First-principles data

[r²SCAN] Cs3LaIn2S6 in Cm: wavenumber of the lowest-lying optical phonon at the Brillouin zone centre (negative if imaginary) = 52.50 1/cm, ε∞ (isotropic average) = 5.081, zero-frequency electronic refractive index (directional average) = 2.254
[DD-r2SCANH] AlCuIn4Se8 in No. 111: calculated min. direct gap = 1.453 eV
[HSE06] ordered Fe3Al0.5Ga0.5Si2 in No. 139: D(E) averaged from about 0.4 eV below to about 0.4 eV above EF = 0.186 states/eV per atom, Voigt–Reuss–Hill shear modulus = 157.0 GPa, E_Hill = 392.0 GPa, largest normal-mode wavenumber at the simulation cell's Brillouin-zone center = 480.1 1/cm, Poisson's ratio (Voigt–Reuss–Hill average) = 0.248, vL (polycrystal) = 8.049 km/s
[r²SCAN] LaPt2Si2Zn in No. 164: (ρλ)_c = 18.52 10⁻¹⁶ Ω m²
[r2SCAN+SOC] Ge2Si4Ta2Zr in No. 21: atomic volume = 15.6 Å^3/atom
[HSE06] CHf3N3Ti in No. 221: calculated band gap = 0.00 eV
[PET-OMat-S (machine-learned potential)] Co2CrZn in No. 225: elastic tensor component C44 = 104.4 GPa, Poisson's ratio (Voigt–Reuss–Hill average) = 0.350
[OFR2] MgSO4 in I-4: atomic volume = 16.1 Å^3/atom; vs expt.: MgSO4 (Pnma): volume 11.35 Å³/atom (293 K, diffraction)
[r²SCAN] B6Ni5Pd in No. 8: atomic volume = 9.1 Å^3/atom
[HSE06+D3] ordered RhClI0.5Br1.5 in No. 1: mean Br–neighbor distance (2 nearest neighbors) = 2.478 Å
[optB88-vdW] ordered Hg0.25Zn0.75Te in No. 25: effective mass of electrons = 0.04 m₀
[LDA] PtPdIn in C2/m: D(E) averaged from about 0.2 eV below to about 0.2 eV above EF = 0.332 states/eV per atom